{"formula": "Pt₂Nb", "sg": "#71", "xc": "PBEsol+DMFT", "highest long-lived on-site d-electron moment in the paramagnetic (PM) phase [μ_B]": 0.101, "largest unscreened (instantaneous) d-shell local moment [μ_B]": 1.721, "quasiparticle mass enhancement": 1.060}
{"formula": "FeCaSrRaO₆", "sg": "#216", "xc": "r2SCAN", "DOS near EF (about ±0.2 eV) [states/eV per atom]": 0.413, "spin polarisation in the vicinity of the Fermi level [%]": -99.94, "maximum local spin moment [μ_B]": 2.385}
{"formula": "rock-salt YN", "case": "+0.8% biaxial strain parallel to (110)", "experiment": "unstrained YN (Fm-3m): volume 14.50 Å³/atom (diffraction)", "xc": "revM06", "volume [Å3/atom]": 15}
{"formula": "Al₂GaN₂As", "sg": "#156", "xc": "vdW-DF2", "E_f [eV per atom]": -0.7}
{"formula": "Ni₂Zr₃Si₃Ge", "sg": "#8", "xc": "r²SCAN+rVV10", "E_f [eV per atom]": -0.9}
{"formula": "In₂B₂PAs₃", "sg": "#8", "xc": "PBEsol", "calculated bandgap [eV]": 0.0}
{"formula": "ZnSnMg₂O₄", "sg": "#10", "case": "under an applied pressure of 16 GPa", "xc": "PBEsol", "volume [Å3/atom]": 10}
{"formula": "BeSiP₂", "sg": "#38", "xc": "r2SCAN", "volume [Å3/atom]": 17}
{"formula": "Ba3As2S8", "sg": "P-3m1", "case": "-0.75% biaxial strain in the (0001) plane", "xc": "HSE06", "calculated smallest direct gap [eV]": 2.270, "directional harmonic mean hole mass ⟨1/mh*⟩⁻¹ [m₀]": 0.723, "optical transition energy (median) [eV]": 7.329}
{"formula": "AgTi", "sg": "#227", "xc": "PBEsol", "remark": "doubtful: the cell isn't fully relaxed", "DOS near EF (about ±0.4 eV) [states/eV per atom]": 1.649, "maximum local spin moment [μ_B]": 0.000, "E − E(R-3m ordering) [meV/atom]": 116.0}
{"formula": "Sb₄TeSe₃I₄", "sg": "#156", "xc": "PET-OMAD-S+D3(BJ) (machine-learned potential)", "shear modulus (VRH average) [GPa]": 14.48, "modulus of elasticity (Hill average) [GPa]": 37.36, "elastic modulus C11 [GPa]": 54.41, "elastic modulus C12 [GPa]": 18.52, "elastic modulus C13 [GPa]": 19.89, "elastic modulus C33 [GPa]": 42.75}
{"formula": "cubic NbBaO₃", "experiment": "volume 13.18 Å³/atom (diffraction)", "xc": "WC", "volume [Å3/atom]": 14}
{"formula": "Ga₂Co₂Se₅", "sg": "#164", "case": "under an applied pressure of 4.5 GPa", "xc": "HISS", "magnetic moment [μ_B/atom]": 0.2}
{"formula": "Zn₂AuCuY₄", "sg": "#25", "case": "at the lattice parameters of Y₄CdAuZn₂", "xc": "r2SCAN", "DOS near EF (about ±0.2 eV) [states/eV per atom]": 0.656}
{"formula": "WCo4Al3", "sg": "I4/mmm", "xc": "PBEsol", "elastic modulus C13 [GPa]": 155.5, "elastic modulus C33 [GPa]": 315.6, "elastic modulus C44 [GPa]": 137.0, "maximum local spin moment [μ_B]": 0.750, "Poisson's ratio (Hill)": 0.279, "aggregate compressional wave velocity VP [km/s]": 6.355}
{"formula": "VTa₂TiS₈", "sg": "#10", "xc": "vdW-DF2", "magnetic moment [μ_B/atom]": 0.1}
{"formula": "NiAu₂Cr", "sg": "#119", "xc": "LDA", "DOS near EF (about ±0.4 eV) [states/eV per atom]": 0.906, "maximum local spin moment [μ_B]": 2.926}
{"formula": "Al₃InSe₄", "sg": "#186", "case": "at the lattice parameters of InAl₃Te₄", "xc": "r²SCAN+D3(BJ)", "lowest photon energy hν with α ≥ 10 μm⁻¹ [eV]": 2.704, "R(589 nm) [%]": 21.73, "optical constant n at 589 nm": 2.738, "extinction coefficient k at 589 nm": 0.141, "optical constant n at 193 nm": 1.723, "extinction coefficient k at 193 nm": 1.859}
{"formula": "Hg₂KF₅", "sg": "#71", "xc": "vdW-DF-cx", "volume [Å3/atom]": 16}
{"formula": "Sc2S3", "sg": "Fddd", "case": "-1.2% biaxial strain in the (001) plane", "experiment": "Sc2S3 (Fddd): optical gap 2.53 eV (at an unstated temperature, by diffuse reflectance, on a powder)", "xc": "PBEsol", "calculated smallest direct gap [eV]": 0.724}
{"formula": "AlNa₃F₆", "sg": "#139", "case": "under an applied pressure of 10 GPa", "experiment": "AlNa3F6 (P21/c) at ambient pressure: volume 11.74 Å³/atom (diffraction)", "xc": "TPSS", "volume [Å3/atom]": 12}
{"formula": "Cd3Zn5S6Se2", "sg": "P3m1", "xc": "PET-MAD-S 1.6 (machine-learned potential)", "volume [Å3/atom]": 22}
{"formula": "IrZnF₆", "sg": "#148", "xc": "HSE06", "maximum local spin moment [μ_B]": 0.631}
{"formula": "Ti₃HfO₈", "sg": "#71", "case": "+0.8% uniaxial deformation along [100]", "xc": "PBEsol", "directional harmonic mean hole mass ⟨1/mh*⟩⁻¹ [m₀]": 2.249, "E(ε) − E(0) [meV/atom]": 0.823, "axial stress under uniaxial loading (tensile positive) [GPa]": 3.024}
{"formula": "SnReTeS₂Se", "sg": "#8", "xc": "r²SCAN+rVV10", "DOS near EF (about ±0.4 eV) [states/eV per atom]": 0.370}
{"formula": "CoBaC₂O₆", "sg": "#166", "xc": "r²SCAN-L", "magnetic moment [μ_B/atom]": 0.3}
{"formula": "CaGe₂P₂", "sg": "#166", "case": "+0.8% biaxial strain parallel to (0001)", "xc": "r2SCAN", "a-axis lattice constant [angstrom]": 3.851, "unit-cell edge length c [angstrom]": 24.44, "ρ [g/cm3]": 3.925, "average nearest-neighbor distance ⟨dNN⟩ [angstrom]": 2.591, "min. Ca–1NN distance [angstrom]": 2.916, "longest Ca–X distance (X = first-shell neighbor) [angstrom]": 2.916}
{"formula": "Y₄Sb₃Se", "sg": "#25", "xc": "r2SCAN", "volume [Å3/atom]": 29}
{"formula": "NbTaCN", "sg": "#166", "case": "+1.2% uniaxial deformation along [0001]", "xc": "r2SCAN", "DOS near EF (about ±0.2 eV) [states/eV per atom]": 0.260, "E(ε) − E(0) [meV/atom]": 1.906, "axial stress under uniaxial loading (tensile positive) [GPa]": 4.849}
{"formula": "PtCoW₂", "sg": "#47", "xc": "WC", "DOS near EF (about ±0.2 eV) [states/eV per atom]": 0.713, "average vF [10⁵ m/s]": 3.237, "spin polarisation in the vicinity of the Fermi level [%]": 25.10, "maximum local spin moment [μ_B]": 0.444}
{"formula": "MgAg₂GeSe₂Te₂", "sg": "#1", "xc": "r2SCAN", "DOS near EF (about ±0.4 eV) [states/eV per atom]": 0.349}
{"formula": "Nb₃Ta₅", "sg": "#123", "case": "+1.5% biaxial strain parallel to (001)", "xc": "WC", "DOS near EF (about ±0.2 eV) [states/eV per atom]": 1.511}